Calculations on K3GaSe3 in P21/c (-3% biaxial strain in the (010) plane) with DFT (PBE) yield an average volume per atom of 32.1 Å³ per atom. With DFT-LDA, we obtain for ordered Sn0.5Si0.5O2 in F-43m, No. 216 an average volume per atom of 21.5 Å³ per atom. Calculations on MgZnO2 in P3m1 (-1.5% uniaxial strain along [0001]) with PET-MAD-S 1.6 (machine-learned potential) yield an average volume per atom of 11.7 Å³ per atom. Calculations on LiRh in P-6m2, No. 187 ((0001)-plane biaxial strain: -1%) with DFT (PBEsol) yield an average volume per atom of 12.9 Å³ per atom. With DFT (PBEsol), we obtain for TiAs in P6_3/mmc, No. 194 an average volume per atom of 16.8 Å³ per atom. Calculations on WCoSi in Pnma, No. 62 with PET-OMat-S (machine-learned potential) yield an average volume per atom of 12.6 Å³ per atom. With DFT-LDA, we obtain for NbWS2Se2 in P3m1 an average volume per atom of 18.7 Å³ per atom. Calculations on double perovskite Cs2AgAsCl6 in Fm-3m, No. 225 (uniaxially strained by +2.4% along [001]) with DFT (PBEsol) yield an average volume per atom of 28.0 Å³ per atom. Calculations on HgPbSb2Te5 in P3m1, No. 156 with DFT-LDA yield an average volume per atom of 30.3 Å³ per atom. With r²SCAN+D3(BJ), we obtain for InGaSe2 in P-6m2 an average volume per atom of 26.8 Å³ per atom. With DFT (PBEsol), we obtain for Au3Cu3Sn5Sb in P3m1, No. 156 an average volume per atom of 20.5 Å³ per atom. Calculations on Cr2Tl in I4/mmm, No. 139 (uniaxially strained by +1% along [001]) with r2SCAN meta-GGA yield an average volume per atom of 14.9 Å³ per atom. Calculations on WHfS2Te2 in P-6m2, No. 187 with rev-vdW-DF2 yield an average volume per atom of 23.4 Å³ per atom. Calculations on K2MgTiO4 in Pmm2, No. 25 with MACE-MPA-0 (machine-learned potential) yield an average volume per atom of 13.3 Å³ per atom. Calculations on LaLuIn2O6 in I-42m with DFT (PBEsol) yield an average volume per atom of 13.3 Å³ per atom. Calculations on rhombohedral Sb in R-3m, No. 166 with DFT (PBEsol) yield an average volume per atom of 29.7 Å³ per atom. When it is measured, the volume is 30.21 Å³/atom (299 K, diffraction). Calculations on CuPt-ordered In0.5Ga0.5P in R3m, No. 160 with MACE-MPA-0+D3(BJ) (machine-learned potential) yield an average volume per atom of 23.1 Å³ per atom. With DFT-LDA, we obtain for Mg6S3SeTe2 in Pmm2, No. 25 an average volume per atom of 26.2 Å³ per atom. With rev-vdW-DF2, we obtain for 1T-PtSe2 in P-3m1 an average volume per atom of 21.1 Å³ per atom. Experiment gives PtSe2 (P-3m1) a volume of 20.18 Å³/atom (diffraction). With DFT (PBE), we obtain for ZrWSe5 in I4mm (remark: doubtful) an average volume per atom of 41.2 Å³ per atom. Calculations on B2 YZn (external pressure of 6 GPa) with DFT (PBE) yield an average volume per atom of 21.0 Å³ per atom. In the lab, YZn (Pm-3m) at ambient pressure shows a volume of 22.56 Å³/atom (diffraction). Calculations on LaAgOSe in P3m1, No. 156 with DFT (PBEsol) yield an average volume per atom of 22.8 Å³ per atom. Calculations on ordered Sn0.2Si0.3Ge0.5 in R3m, No. 160 with GFN1-xTB (tight binding) yield an average volume per atom of 24.9 Å³ per atom. Calculations on Ti4ZnSnN2 in P-6m2, No. 187 ((0001)-plane biaxial strain: +1%) with DFT-LDA yield an average volume per atom of 13.2 Å³ per atom.